First-principles data

Formula & Space group & expt. & Method & Result \\
\hline
hexagonal GdPt$_2$Sn & P6$_3$/mmc & - & DFT (PBE) & shear modulus 45.2 GPa; tensile modulus 121 GPa \\
tetragonal K$_3$UO$_2$F$_5$ & I4$_1$/a & volume = 17.32 Å³/atom (diffraction) & r2SCAN meta-GGA & mean atomic volume 17.1 Å3/atom \\